{"compound": "NaLuS2", "space_group": "R-3m", "measured": "volume = 21.69 Å³/atom (300 K, diffraction)", "method": "r2SCAN meta-GGA", "cell volume per atom [Å3/atom]": 21.6}
{"compound": "orthorhombic ZnAsP", "space_group": "No. 24", "method": "HSE06 hybrid DFT", "conduction-band effective mass [mₑ]": 0.23}